Calculated properties

HSE06 hybrid DFT run on Sn3GeO8 (Immm) finished: calculated lowest direct bandgap = 2.84 eV
HSE06 hybrid DFT run on MoTlF4 (P21/c) finished: calculated lowest direct bandgap = 3.70 eV
Boltzmann equation in r²SCAN run on Re2WZrN6 (C2), temperature: 300 (remark: without scattering by electrons) finished: orientationally averaged κ_lat at room temperature from r2SCAN = 54.6 W/mK, r2SCAN BTE phonon thermal conductivity κ_ph in the direction of poorest heat conduction at room temperature = 24.73 W/mK, max-to-min anisotropy ratio of the phonon thermal conductivity at room temperature from r²SCAN BTE calculations = 2.94
r²SCAN, from the Fermi surface run on Bi4KRb3O12 (P4/mmm) finished: mean plasma energy ħω_p = 2.49 eV
r²SCAN+rVV10 run on Li3AgPb2Te4 (P3m1) finished: net spin moment = 0.00 μB per atom
HSE06 hybrid DFT run on BiAgO2 (R-3m) finished: calculated lowest direct bandgap = 3.04 eV
r²SCAN+U run on TiYO3 (Cc) (remark: the magnetic order is undecided) finished: largest site-resolved magnetic moment = 0.66 μB, saturation magnetic polarisation J_s = 0.06 T, energy of the lowest non-ferromagnetic order relative to the ferromagnetic state = 0.0 meV per magnetic atom [lab value: TiYO3 (Pnma): ordered moment = 0.77 μB (powder, for Ti, low temperature, neutron diffraction); TiYO3 (orthorhombic GdFeO3-type perovskite, Pnma): saturation moment per atom = 0.168 μB (single crystal, 5 K, SQUID magnetometry)]
r2SCAN meta-GGA run on delta-TiH2 (Fm-3m) finished: atomic volume = 7.1 Å³ per atom [lab value: volume = 7.42 Å³/atom (diffraction)]
DFT (PBEsol) run on SnPd2Sr (R-3m) finished: net spin moment = 0.00 μB per atom
HSE06 with spin-orbit coupling run on PbSr2 (P63/mmc) finished: HSE06+SOC band gap = 0.00 eV, E_inv (HSE06, negative for inverted bands) = -1.38 eV, HSE06 topological band gap = 0.00 eV
r2SCAN meta-GGA run on ScHf4Tc3O (P4/mmm) finished: net spin moment = 0.00 μB per atom
r2SCAN meta-GGA run on Si2B7P7 (R3m), (0001) surface (remark: may be polar) finished: E_surf = 1.92 J/m²
r²SCAN+U run on Cu5Cs3O4 (P21) finished: Γ_4ph/Γ_total of heat-carrying phonons at room temperature (r2SCAN+U, BTE) = 15.4 %
r²SCAN+rVV10 run on CdPtMgLi (F-43m) finished: E_f = -0.47 eV atom⁻¹
r²SCAN+rVV10 run on TaOCl2 (C2/m) finished: volumetric mass density = 5.60 g/cc, E_hull (compound itself excluded from the hull) = -3 meV per atom, E_coh = 5.57 eV atom⁻¹
r2SCAN meta-GGA run on (103) Al2Cu6Si surface (Immm) finished: E_surf = 0.95 J/m²
r2SCAN meta-GGA run on IrScSb (F-43m) finished: elastic shear modulus = 56 GPa, modulus of elasticity = 148 GPa
HSE06 hybrid DFT run on AlFePr2N4 (P21/m) (remark: 4f levels left out) finished: calculated bandgap energy = 1.25 eV
r²SCAN+rVV10 run on InGe2O6 (P-31m), (10-11) surface (remark: may be polar) finished: E_surf = 0.95 J/m²
r²SCAN+rVV10 run on Pr2IBrCl4 (Pm) (remark: 4f moments left out) finished: net spin moment = 0.00 μB per atom
r²SCAN+rVV10 run on YBiZrO4Se (R3m), (10-14) surface finished: E_surf = 0.76 J/m²
DFT-LDA run on NaLiBaGa2O2N2 (P2/m) finished: atomic volume = 12.5 Å³ per atom
r2SCAN meta-GGA run on Fr2CsH3 (P-3m1) finished: elastic shear modulus = 7 GPa, modulus of elasticity = 16 GPa
r2SCAN meta-GGA run on CsVN2 (Fd-3m) finished: E_f = -0.96 eV atom⁻¹
r2SCAN meta-GGA run on Hf2Zr3AlSi2N (C2/c) finished: ρ(300 K) = 105.9 μΩ cm
r2SCAN meta-GGA run on HfBa6O8 (Fm-3m), temperature: 300 finished: r2SCAN BTE lattice thermal conductivity along c at room temperature = 1.84 W/mK
r²SCAN+rVV10 run on MoHgTe2 (P-6m2) finished: volumetric mass density = 8.53 g/cc, E_hull (compound itself excluded from the hull) = 26 meV per atom, E_coh = 3.11 eV atom⁻¹
r2SCAN meta-GGA run on CdAu5Si (Cmcm) finished: E_f = 0.01 eV atom⁻¹
r2SCAN meta-GGA run on Ba2AsF (R-3m) finished: E_f = -2.27 eV atom⁻¹
r²SCAN+DMFT at 600 K run on Ba4ScCrW2O12 (R-3m), double counting: following, bands: r2scan, kelvin: 600 (remark: with mostly assumed scattering) finished: thermoelectric power factor S²σ of the paramagnetic phase at 600 K from DMFT = 2.6 μW/(cm K²), κ_el (DMFT, PM phase, T = 600 K) = 4.7 W/mK
r²SCAN+D4 run on omega-phase Zr finished: E_f = 0.00 eV atom⁻¹
r²SCAN+U run on MgCrVP2O8F2 (P-1) finished: bulk modulus K = 105 GPa